DFT results

With DFT-PBEsol, we obtain for BaAsO3 [Fm-3m, cubic] an atomic volume of 13.0 Å^3/atom.

With DFT (r2SCAN), we obtain for Y2AuAg3 [P4mm, tetragonal] an atomic volume of 21.1 Å^3/atom.

Calculations on Sn2GeSi [I-42d] with SevenNet-0 (machine-learned potential) yield an atomic volume of 28.7 Å^3/atom.

With DFT-PBEsol, we obtain for SnHg5SeTe5 [Pm] an atomic volume of 27.0 Å^3/atom.

With DFT-PBEsol, we obtain for Ti2ZrRuN4 [P-6m2, hexagonal] an atomic volume of 10.2 Å^3/atom.

With DFT-PBEsol, we obtain for Ta7Co6 μ phase (+2% uniaxial strain along [0001]) an atomic volume of 14.0 Å^3/atom.

Calculations on SrCa3SiGe [Cm] with DFT (r2SCAN) yield an atomic volume of 29.2 Å^3/atom.

With MACE-MPA-0+D3(BJ) (machine-learned potential), we obtain for Ca2AuO2Cl [R-3m] (+2% biaxial strain in the (0001) plane) an atomic volume of 19.4 Å^3/atom.

With hybrid DFT (HSE06), we obtain for LaTaN2O [Fmmm, orthorhombic] (-1.5% uniaxial strain along [100]) an atomic volume of 12.9 Å^3/atom.

In the lab, unstrained Np (Pnma) shows a volume of 19.22 Å³/atom (diffraction). With DFT (r2SCAN), we obtain for Np [P4/nmm, tetragonal] (+2.4% biaxial strain in the (001) plane) an atomic volume of 18.6 Å^3/atom.

With DFT (r2SCAN), we obtain for ordered BaIn2.5Al1.5 [P-4m2, tetragonal] (at 1 GPa) an atomic volume of 26.9 Å^3/atom.

Measurements on C12H16CdN2O8 (C2/m) at ambient pressure find a volume of 9.86 Å³/atom (293 K, diffraction). With r2SCAN+D3(BJ)-ATM, we obtain for C12H16CdN2O8 [C2/m, monoclinic] (at 1.5 GPa) an atomic volume of 8.8 Å^3/atom.

Calculations on HfTiW2Si2 [Amm2, orthorhombic] with DFT (r2SCAN) yield an atomic volume of 15.7 Å^3/atom.

With rev-vdW-DF2, we obtain for NbPt3S8 [P-3m1, trigonal] (+3.6% biaxial strain in the (0001) plane) an atomic volume of 19.1 Å^3/atom.

Calculations on La2AlSi [Amm2] (-1.5% biaxial strain in the (010) plane) with PET-OMat-S (machine-learned potential) yield an atomic volume of 26.8 Å^3/atom.

With BEEF-vdW, we obtain for Rh5Ag [Cmmm, orthorhombic] an atomic volume of 14.9 Å^3/atom.

With DFT-PBEsol, we obtain for ZrTi2PdSi4 [Pm, monoclinic] (+2.4% biaxial strain in the (010) plane) an atomic volume of 15.6 Å^3/atom.

Calculations on CaCuF6 [C2/m, monoclinic] with SevenNet-0 (machine-learned potential) yield an atomic volume of 12.2 Å^3/atom.

With DFT (r2SCAN), we obtain for Lu2Zr2O7 pyrochlore an atomic volume of 12.8 Å^3/atom.

Calculations on HfFe4Al8 [I4/mmm, tetragonal] (at 5 GPa) with DFT-PBEsol yield an atomic volume of 13.2 Å^3/atom.

With HISS, we obtain for Ba2PtCu [R3m, rhombohedral] (-1.5% biaxial strain in the (0001) plane) an atomic volume of 37.1 Å^3/atom.

Experimentally, C10H10O2S2 (C2/c) has a volume of 10.54 Å³/atom (153 K, diffraction). With PET-OMAD-S+D3(BJ) (machine-learned potential), we obtain for C10H10O2S2 [C2/c] an atomic volume of 9.7 Å^3/atom.

Calculations on H6SeSBr2 [R3m, rhombohedral] (-0.5% biaxial strain in the (0001) plane) with MACE-MPA-0+D3(BJ) (machine-learned potential) yield an atomic volume of 17.1 Å^3/atom.

Calculations on Al3RhCo4Ir4 [P2/m] with DFT-PBEsol yield an atomic volume of 12.5 Å^3/atom.

With PET-OMat-S (machine-learned potential), we obtain for BaMgMnO4 [I4mm, tetragonal] an atomic volume of 14.2 Å^3/atom.

As measured, ZrIr3 (Pm-3m) at ambient pressure has a volume of 15.29 Å³/atom (diffraction). With DFT (LDA), we obtain for Cu3Au-type ZrIr3 (at 2 GPa) an atomic volume of 14.9 Å^3/atom.

With DFT-PBEsol, we obtain for Ir5Ni [Pm, monoclinic] (at 4 GPa) an atomic volume of 13.5 Å^3/atom.

Experiment gives NpCo2 (Fd-3m) a volume of 14.56 Å³/atom (diffraction). With DFT-PBEsol, we obtain for NpCo2 [R-3m, rhombohedral] an atomic volume of 13.0 Å^3/atom.

Calculations on In2Al4Sb3As3 [P3m1, trigonal] with optPBE-vdW yield an atomic volume of 29.0 Å^3/atom.

With rev-vdW-DF2, we obtain for VW3Se8 [Pmm2, orthorhombic] an atomic volume of 20.4 Å^3/atom.

Calculations on ZrZnPbAl [Pmmm, orthorhombic] with PET-OMAD-S (machine-learned potential) yield an atomic volume of 19.1 Å^3/atom.

In experiments on unstrained CdO (Fm-3m), the volume is 12.94 Å³/atom (diffraction). With PET-OMat-S (machine-learned potential), we obtain for CdO [Fm-3m, cubic] (+0.8% biaxial strain in the (001) plane) an atomic volume of 13.8 Å^3/atom.